When Mg4TiN4 (space group P-43m) (on the lattice of Mg4ZrN4) is calculated with DFT (PBE), the static dielectric constant is 20.8. When monoclinic MoSnS<sub>4</sub> (space group Cm) is calculated with PBE+D3(BJ), the density of states within about 0.2 eV of the Fermi level is 0.333 states/eV per atom. When orthorhombic SnGeSe<sub>2</sub> (space group Pmn2<sub>1</sub>) (-1.5% biaxial strain parallel to (010)) is calculated with rev-vdW-DF2, the lattice constant a is 3.972 Å, the lattice constant b is 11.36 Å, the lattice constant c is 4.386 Å, the density is 5.861 g/cm³, the mean distance to the nearest neighbour is 2.692 Å and the shortest distance from Sn to its first shell of neighbours is 2.796 Å. We ran DFT (LDA) on orthorhombic Ni<sub>2</sub>Ge and found that its volume is 11.1 Å³ per atom. We ran HSE06@PBE on GeSi3O8 (space group Pmmm) (at 10 GPa) and found that its calculated band gap is 6.49 eV. When rhombohedral Ni<sub>3</sub>PtSi<sub>4</sub> (space group R3) (-3% biaxial strain parallel to (0001)) is calculated with DFT (PBEsol), the density of states within about 0.2 eV of the Fermi level is 0.400 states/eV per atom, the energy relative to the unstrained cell is 14.21 meV/atom and the mean in-plane stress, positive in tension is -6.523 GPa. When cubic Cd<sub>3</sub>ZnSe<sub>4</sub> (space group P-43m) is calculated with AM05, the formation energy is -0.54 eV per atom. When tetragonal PbCsClBr<sub>2</sub> (space group P4/mmm) (-4.5% [100] uniaxial strain) is calculated with PET-OMAD-S (machine-learned potential), the volume is 37.5 Å³ per atom. When vacancy-ordered double perovskite potassium hexachlorotitanate(IV) is calculated with MS2, the calculated smallest direct gap is 2.543 eV. When tetragonal NbScCa<sub>2</sub>O<sub>6</sub> (space group P4/mmm) (constrained to the Pb<sub>2</sub>ScNbO<sub>6</sub> lattice) is calculated with DFT (r2SCAN), the calculated band gap is 1.77 eV. We ran MACE-MPA-0 (machine-learned potential) on cubic SnCuNi<sub>2</sub> (space group F-43m) and found that its volume is 13.4 Å³ per atom. In the lab, SnCuNi2 (Fm-3m) shows a volume of 13.05 Å³/atom (diffraction). When tetragonal NbZrSr<sub>2</sub>O<sub>6</sub> (space group P4/mmm) is calculated with DFT (PBEsol), the volume is 13.5 Å³ per atom. We ran DFT (r2SCAN) on tetragonal TiHfPb<sub>2</sub>O<sub>6</sub> (space group I4mm) (-1% biaxial strain parallel to (100)) (remark: doubtful) and found that its mean electron effective mass is 0.93 electron masses. We ran PET-OMat-S (machine-learned potential) on monoclinic ZnAg<sub>2</sub>C<sub>4</sub>N<sub>4</sub>S<sub>4</sub> (space group C2/c) (-1.5% [100] uniaxial strain) and found that its volume is 22.5 Å³ per atom. In the lab, unstrained ZnAg2C4N4S4 (C2/c) shows a volume of 19.50 Å³/atom (178 K, diffraction). We ran DFT (PBE) on a 2D slab of MnSe (remark: not the ground state) and found that its work function is 4.46 eV. When monoclinic MoWGeSi<sub>3</sub> (space group Pm) is calculated with PET-MAD-S 1.6 (machine-learned potential), the bulk modulus is 188 GPa.